DFT results

| Crystal | Symmetry | System | Functional | Volume [Å³ per atom] | measured |
|---|---|---|---|---|---|
| rock-salt SnSb | Fm-3m | +0.5% uniaxial strain along [001] | MACE-MPA-0 (machine-learned potential) | 29.5 | unstrained SnSb (Fm-3m): volume 28.79 Å³/atom (diffraction) |
| Cd2AsCl | P3m1, trigonal | - | PW91 | 31.0 | - |
| Co4SiGe3 | R3, rhombohedral | +2% biaxial strain parallel to (0001) | r2SCAN | 12.0 | - |
| IrCu2Al6 | P2/m, monoclinic | pressure: 12 GPa | PBEsol | 14.9 | - |